WB2 (R-3m) by DFT-PBEsol → ΔHf -0.38 eV atom⁻¹
BaCaPb (Pnma) by DFT-PBEsol → ΔHf -0.63 eV atom⁻¹
NbWGa (I4mm) by PBEsol+SOC (remark: doubtful: it includes the strain energy of another functional's geometry) → ΔHf -0.07 eV atom⁻¹
NaLiPbGeBr3Cl3 (R3), (1,1) superlattice by PBEsol+D3 (remark: doubtful: it includes the strain energy of another functional's geometry) → ΔHf -1.41 eV atom⁻¹
cadmium titanium oxide (R3c) by BEEF-vdW → ΔHf -2.29 eV atom⁻¹ [lab value: CdTiO3 (R-3): formation enthalpy = -1231 kJ/mol (298 K, Barin's thermochemical tables)]
Fe3Pd2Pt2Ni (P4/nmm), (2,2) superlattice by DFT-PBEsol → ΔHf -0.12 eV atom⁻¹
CsRbCaMgSb2 (Pm), (2,2) superlattice by DFT (r2SCAN) → ΔHf -0.86 eV atom⁻¹
Ag2AlInSe4 (Pm), 1 + 1 superlattice by DFT-PBEsol → ΔHf -0.39 eV atom⁻¹
MnP-type IrSi (Pnma) by DFT (r2SCAN) → ΔHf -0.73 eV atom⁻¹ [lab value: formation enthalpy = -134 kJ/mol (298 K)]
Nd2MnReGe2 (P-4m2), (1,1) superlattice by TM (remark: doubtful: it includes the strain energy of another functional's geometry) → ΔHf -0.46 eV atom⁻¹
Ta5Ru (C2/m) by SCAN+rVV10 (remark: doubtful: it includes the strain energy of another functional's geometry) → ΔHf -0.23 eV atom⁻¹
Hf3Au (P4/mmm) by RPA@r2SCAN → ΔHf -0.27 eV atom⁻¹